Q: What does r2SCAN meta-GGA give for hexagonal LiO (space group P6_3/mmc)?
A: The unit-cell parameter a is 3.112 angstrom and the unit cell dimension c is 7.595 angstrom.
Experiment gives it a = 3.142, c = 7.65 Å (experimental geometry quoted from Föppl).

Task: estimate the r2SCAN meta-GGA result for an antimony-for-tin substitution (SbSn) (next to 3 Se and 3 Te) in Pb4SeSn2Te5 (space group P3m1) (1/6 substitution).
Answer: unit-cell parameter a 4.526 angstrom and ⟨d_NN⟩ (dopant site, 6-fold coordination) 3.074 angstrom

Q: What does HSE06 hybrid DFT give for a 2D sheet of HgSe2Te?
A: The unit-cell parameter a is 3.991 angstrom, the cell length b is 6.739 angstrom and the vertical distance between the top and bottom atoms is 2.898 angstrom.

Q: What does r2SCAN meta-GGA give for Mo substituting for Au in β-Ti3Au (space group Pm-3n) (1 in 8)?
A: The unit-cell parameter a is 5.087 angstrom, the ⟨d_NN⟩ (dopant site, 12-fold coordination) is 2.814 angstrom and the volume change per atom is 0.154 %.

Task: estimate the r2SCAN meta-GGA result for a platinum-for-gold substitution (PtAu) in AuCa2Cu3Ge4 (space group P-4m2) (1/4 substitution).
Answer: unit-cell parameter a 4.177 angstrom, unit cell dimension c 10.26 angstrom, ⟨d_NN⟩ (dopant site, 4-fold coordination) 2.470 angstrom and volume change per atom -0.565 %

Task: estimate the DFT (PBEsol) result for CMo4N4Ta (space group P3m1).
Answer: unit-cell parameter a 2.876 angstrom and unit cell dimension c 14.10 angstrom

Q: What does r2SCAN meta-GGA give for an iron-for-indium substitution (FeIn) (site 1 of 8) in AsIn2P (space group Cm) (1/16 substitution)?
A: The unit-cell parameter a is 14.01 angstrom, the cell length b is 4.228 angstrom, the unit cell dimension c is 14.63 angstrom, the ⟨d_NN⟩ (dopant site, 4-fold coordination) is 2.429 angstrom and the volume change per atom is -1.539 %.

Task: estimate the r2SCAN meta-GGA result for Al8HfSc3 (space group Cm).
Answer: unit-cell parameter a 9.208 angstrom, cell length b 5.316 angstrom and unit cell dimension c 9.213 angstrom

Task: estimate the DFT (PBEsol) result for a strontium-for-europium substitution (SrEu) in EuGePt (space group P2_13) (1/8 substitution).
Answer: unit-cell parameter a 6.481 angstrom, ⟨d_NN⟩ (dopant site, 20-fold coordination) 3.642 angstrom and volume change per atom 0.704 %

Q: What does DFT (PBEsol) give for a scandium-for-plutonium substitution (ScPu) in H3Pu (space group P-3m1) (1/12 substitution)?
A: The unit-cell parameter a is 3.622 angstrom, the unit cell dimension c is 6.479 angstrom, the ⟨d_NN⟩ (dopant site, 11-fold coordination) is 2.192 angstrom and the volume change per atom is -2.569 %.

Task: estimate the r2SCAN meta-GGA result for an arsenic-for-magnesium substitution (AsMg) in B8 MgTe (1/24 substitution).
Answer: unit-cell parameter a 4.205 angstrom, unit cell dimension c 6.892 angstrom, ⟨d_NN⟩ (dopant site, 6-fold coordination) 2.963 angstrom and volume change per atom 0.251 %

Q: What does DFT (PBEsol) give for Al3Ga7 (space group P-1) (remark: doubtful: the cell's symmetry or starting geometry may have kept it from a lower structure)?
A: The unit-cell parameter a is 2.878 angstrom, the cell length b is 5.690 angstrom and the unit cell dimension c is 10.60 angstrom.

Q: What does r2SCAN meta-GGA give for Fe substituting for Ni in La2Ni2Ga (space group P4/mbm) (1 in 12)?
A: The unit-cell parameter a is 7.355 angstrom, the unit cell dimension c is 3.903 angstrom, the ⟨d_NN⟩ (dopant site, 9-fold coordination) is 2.841 angstrom and the volume change per atom is -0.087 %.

Q: What does r2SCAN meta-GGA give for Pd substituting for Co in CsCl-type CoSi (space group Pm-3m) (1 in 16)?
A: The unit-cell parameter a is 2.781 angstrom, the ⟨d_NN⟩ (dopant site, 8-fold coordination) is 2.473 angstrom and the volume change per atom is 1.872 %.

Q: What does r2SCAN meta-GGA give for a sulfur-for-fluorine substitution (SF) (2-fold site) in CoF5Y (space group C2/c) (1/20 substitution)?
A: The unit-cell parameter a is 9.103 angstrom, the cell length b is 6.659 angstrom, the unit cell dimension c is 7.459 angstrom, the ⟨d_NN⟩ (dopant site, 2-fold coordination) is 2.348 angstrom and the volume change per atom is 1.416 %.

Task: estimate the r2SCAN meta-GGA result for a zinc-for-indium substitution (ZnIn) (site 2 of 2) in In3Sc12Zr (space group P4/mmm) (1/6 substitution).
Answer: unit-cell parameter a 4.507 angstrom, unit cell dimension c 18.31 angstrom, ⟨d_NN⟩ (dopant site, 12-fold coordination) 3.174 angstrom and volume change per atom -1.008 %

Q: What does HSE06 hybrid DFT give for Ge2Si (space group P2_1)?
A: The unit-cell parameter a is 5.820 angstrom, the cell length b is 6.987 angstrom, the unit cell dimension c is 5.832 angstrom, the ρ is 4.855 g/cm^3, the average nearest-neighbour interatomic distance is 2.405 angstrom and the β (conventional cell) is 90.29 deg.

Q: What does r2SCAN meta-GGA give for a zinc-for-aluminum substitution (ZnAl) in AlNbO5Sr (space group C2/c) (1/4 substitution)?
A: The unit-cell parameter a is 6.905 angstrom, the cell length b is 9.198 angstrom, the unit cell dimension c is 7.489 angstrom, the ⟨d_NN⟩ (dopant site, 4-fold coordination) is 1.921 angstrom and the volume change per atom is 1.655 %.

Task: estimate the r2SCAN meta-GGA result for Ir substituting for Si in ilmenite-type ZnSiO3 (space group R-3) (1 in 8).
Answer: unit-cell parameter a 4.812 angstrom, unit cell dimension c 13.78 angstrom, ⟨d_NN⟩ (dopant site, 6-fold coordination) 1.990 angstrom and volume change per atom 2.724 %

Q: What does r2SCAN meta-GGA give for Co substituting for Ni in LaRh2NiB (space group P2/m) (1 in 6)?
A: The unit-cell parameter a is 4.075 angstrom, the cell length b is 4.258 angstrom, the unit cell dimension c is 4.260 angstrom, the ⟨d_NN⟩ (dopant site, 2-fold coordination) is 2.003 angstrom and the volume change per atom is -0.280 %.

Task: estimate the DFT (PBEsol) result for Bi substituting for Se (next to 3 Li, 2 Mn and 1 Sc) in Li2ScMnSe4 (space group P2/m) (1 in 16).
Answer: unit-cell parameter a 6.461 angstrom, cell length b 3.760 angstrom, unit cell dimension c 6.721 angstrom, ⟨d_NN⟩ (dopant site, 6-fold coordination) 2.875 angstrom and volume change per atom 1.853 %

Task: estimate the r²SCAN+D3(BJ) result for a tin-for-antimony substitution (SnSb) (site 2 of 4) in Bi2Sb4Te9 (space group P3m1) (1/12 substitution).
Answer: unit-cell parameter a 4.311 angstrom, unit cell dimension c 31.20 angstrom, ⟨d_NN⟩ (dopant site, 6-fold coordination) 3.095 angstrom and volume change per atom -0.314 %

Q: What does DFT (PBEsol) give for EuRhSi3 (space group I4mm)?
A: The unit-cell parameter a is 4.163 angstrom, the unit cell dimension c is 9.817 angstrom, the ρ is 6.621 g/cm^3, the average nearest-neighbour interatomic distance is 2.484 angstrom and the minimum interatomic distance is 2.339 angstrom.

Q: What does r2SCAN meta-GGA give for Pb substituting for Sn in Mg2SnGeN4 (space group Pmn21) (1 in 4)?
A: The unit-cell parameter a is 6.564 angstrom, the cell length b is 5.863 angstrom, the unit cell dimension c is 5.352 angstrom, the ⟨d_NN⟩ (dopant site, 4-fold coordination) is 2.183 angstrom and the volume change per atom is 1.051 %.